First-principles data

According to rev-vdW-DF2, platinum molybdenum sulfide (PtMoS4) [C2/m, monoclinic] (remark: without LO-TO splitting) has an ω_max(Γ) of 354 cm-1.
At the rVV10 level, C18H10Br2N2O4 [P21/c, monoclinic] (at 1 GPa) (remark: doubtful: the cell's symmetry or starting geometry may have kept it from a lower structure; without LO-TO splitting) shows an ω_max(Γ) of 3160 cm-1.
At the r²SCAN+D3(BJ) level, C14H16Ag2N6O8 [P-1, triclinic] (remark: without LO-TO splitting) shows an ω_max(Γ) of 3221 cm-1.
According to HSE03, Ba6MgAg intermetallic [I4/mmm, tetragonal] (remark: without LO-TO splitting) has an ω_max(Γ) of 150 cm-1.
At the r²SCAN+D3(BJ)-ATM level, C4H9Cl2F3O3PSeSb [P21/c, monoclinic] (remark: without LO-TO splitting) shows an ω_max(Γ) of 3167 cm-1.
At the PET-OMat-S (machine-learned potential) level, BaAuSn intermetallic [P63/mmc, hexagonal] (remark: without LO-TO splitting) shows an ω_max(Γ) of 146 cm-1.
According to PET-MAD-S 1.6 (machine-learned potential), LiBaCa3B3N6 [R-3m, rhombohedral] (remark: without LO-TO splitting) has an ω_max(Γ) of 1656 cm-1.
According to DFT-PBEsol, Cs2U2O7 [C2/m] (remark: without LO-TO splitting) has an ω_max(Γ) of 759 cm-1.
At the PET-OMat-S (machine-learned potential) level, Co4NiCu [P3m1] (remark: without LO-TO splitting) shows an ω_max(Γ) of 279 cm-1.
According to DFT-PBEsol, Ni2Cu7 intermetallic [Immm, orthorhombic] (remark: without LO-TO splitting) has an ω_max(Γ) of 274 cm-1.
At the SevenNet-0 (machine-learned potential) level, Zr4FeIr3 intermetallic [I4/mmm, tetragonal] (remark: without LO-TO splitting) shows an ω_max(Γ) of 182 cm-1.
Measurements on NbAs (I41md) find a highest zone-centre phonon of 268 cm⁻¹ (at room temperature, by Raman spectroscopy, on a single crystal). According to DFT-PBEsol, niobium monoarsenide [I41md, tetragonal] (remark: without LO-TO splitting) has an ω_max(Γ) of 274 cm-1.
At the SevenNet-0+D3(BJ) (machine-learned potential) level, hafnium palladium sulfide (Hf2PdS6) [P-1, triclinic] (remark: doubtful: it relaxed to a cell whose proportions differ from the given one's by over 8%; without LO-TO splitting) shows an ω_max(Γ) of 467 cm-1.
At the SevenNet-0 (machine-learned potential) level, Mg2LuSbO6 [R3, rhombohedral] (remark: without LO-TO splitting) shows an ω_max(Γ) of 675 cm-1.
At the SevenNet-0 (machine-learned potential) level, Sc3AsSeS [Imm2, orthorhombic] (remark: without LO-TO splitting) shows an ω_max(Γ) of 234 cm-1.
At the DFT-r2SCAN level, Pt4In3Sn intermetallic [I4/mmm, tetragonal] (remark: without LO-TO splitting) shows an ω_max(Γ) of 173 cm-1.
According to DFT-HSE06, Ni3PdInBi [P-6m2] (remark: without LO-TO splitting) has an ω_max(Γ) of 214 cm-1.
According to MACE-MPA-0 (machine-learned potential), tantalum tungsten chromium nitride (Ta4WCr3N4) [Amm2, orthorhombic] (remark: without LO-TO splitting) has an ω_max(Γ) of 487 cm-1.
At the PET-MAD-S 1.6 (machine-learned potential) level, Au6Cd [R-3] (remark: without LO-TO splitting) shows an ω_max(Γ) of 129 cm-1.
At the PET-OMat-S+D3(BJ) (machine-learned potential) level, Ag2HfSO6 [Fm-3m, cubic] (remark: without LO-TO splitting) shows an ω_max(Γ) of 860 cm-1.
At the DFT-PBEsol level, ReMn2Ga intermetallic [Fm-3m, cubic] (remark: without LO-TO splitting) shows an ω_max(Γ) of 314 cm-1.
At the MACE-MPA-0 (machine-learned potential) level, TiNiCu2 intermetallic [F-43m, cubic] (remark: without LO-TO splitting) shows an ω_max(Γ) of 239 cm-1.
According to PET-OMat-S (machine-learned potential), TaRu5CoAl5 intermetallic [I-4m2, tetragonal] (remark: without LO-TO splitting) has an ω_max(Γ) of 357 cm-1.
At the MACE-MPA-0 (machine-learned potential) level, Co4PtNi3 intermetallic [C2/m, monoclinic] (remark: without LO-TO splitting) shows an ω_max(Γ) of 281 cm-1.